DFT results

Bi2Te3, ultrathin sheet, +2.25% equibiaxial in-plane strain
functional: PBE+D4
strain-induced change in total energy: 7.040 meV atom⁻¹
average in-plane stress (tensile positive): 1.468 N/m

tetragonal CsLiAu2 (space group P4/mmm, #123), 2 GPa
functional: PBEsol
remark: doubtful
N(E) within ~0.2 eV of E_F: 0.117 states/eV per atom

trigonal CdHgZnS3 (space group P3m1, #156), under biaxial strain of -1.2% in the (0001) plane
functional: Stillinger-Weber (force field)
strain-induced change in total energy: 2.966 meV atom⁻¹
average in-plane stress (σ_xx + σ_yy)/2 (tensile > 0): -1.729 GPa

rhombohedral Sc4InN5 (space group R-3m, #166), under biaxial strain of +3% in the (0001) plane
functional: PET-OMat-S (machine-learned potential)
strain-induced change in total energy: 27.29 meV atom⁻¹
average in-plane stress (σ_xx + σ_yy)/2 (tensile > 0): 11.86 GPa

La3FeAl2O9 (space group P4/mmm)
functional: PBEsol
N(E) within ~0.4 eV of E_F: 0.195 states/eV per atom
spin polarization P close to the Fermi level: -57.97 %
largest atomic spin magnetic moment: 2.100 μB

tetragonal Ge3S2Te (space group I4/mmm, #139)
functional: LDA
average volume per atom: 21 Å³ per atom

hexagonal Li6CuZn (space group P-6m2, #187)
functional: optB88-vdW
remark: doubtful: the cell may not be fully relaxed
average volume per atom: 16 Å³ per atom

cubic Ga2PAs (space group F-43m, #216)
functional: PBEsol
average volume per atom: 21 Å³ per atom

WSe2, ultrathin sheet
functional: PBE
remark: without LO-TO splitting
ω_max(Γ): 298 cm⁻¹

hexagonal InTe (space group P63/mmc, #194), 2 GPa
functional: PBE+D4
single-crystal elastic constant C33: 63.27 GPa
single-crystal elastic constant C44: 12.76 GPa

rhombohedral BiSbTe3 (space group R3m, #160)
functional: HSE06
calculated E_g (direct): 0.572 eV

Al4P3As (space group Amm2)
functional: r2SCAN
electron effective mass m*: 0.31 m0

tetragonal Cd2SSe (space group P-4m2, #115), P-4m2-type order, 33% pairs of dissimilar atoms
functional: PET-OMAD-S (machine-learned potential)
average volume per atom: 26 Å³ per atom

orthorhombic HfZr2SiN4 (space group Pmm2, #25)
functional: SevenNet-l3i5 (machine-learned potential)
remark: without LO-TO splitting
ω_max(Γ): 602 cm⁻¹

trigonal ZrS2 (space group P-3m1, #164)
functional: PBE+D3(BJ)
remark: without LO-TO splitting
ω_max(Γ): 324 cm⁻¹
lab value: highest zone-centre phonon 332.7 cm⁻¹ (1T trigonal (phase I), powder, Raman scattering)

wurtzite GaAs (space group P63mc), on the lattice of AlAs
functional: LDA
calculated energy band gap: 0.4 eV
lab value: unstrained GaAs (phase not stated): band gap 1.43 eV (near room temperature)

tetragonal TaNbN2 (space group P4/mmm, #123)
functional: PBEsol
average volume per atom: 10 Å³ per atom

hexagonal NaSnP (space group P63mc, #186), biaxially strained by +3% in the (10-10) plane, cell otherwise fixed
functional: HSE06
calculated E_g (direct): 1.380 eV

rhombohedral CdZnTe2 (space group R3m, #160), under uniaxial strain of +1% in the [11-20] direction
functional: MACE-MPA-0 (machine-learned potential)
strain-induced change in total energy: 0.420 meV atom⁻¹
applied uniaxial stress (σ > 0 for tension): 0.403 GPa

schafarzikite (FeSb2O4)
functional: PBE+U
E_f: -1.7 eV per atom

hcp Cd
functional: LDA
average volume per atom: 20 Å³ per atom
lab value: volume 21.59 Å³/atom (diffraction)

B1 YN
functional: r2SCAN+SOC
average volume per atom: 15 Å³ per atom
lab value: volume 14.65 Å³/atom (diffraction)

TiNbCu4Al2 (space group P4/mmm)
functional: PET-OMat-S (machine-learned potential)
E_f: -0.2 eV per atom

hexagonal SnReSe4 (space group P-6m2, #187), applied [11-20]–[1-100] shear of +2.4%
functional: rev-vdW-DF2
N(E) within ~0.2 eV of E_F: 0.563 states/eV per atom
strain-induced change in total energy: 0.720 meV atom⁻¹
τ: 0.464 GPa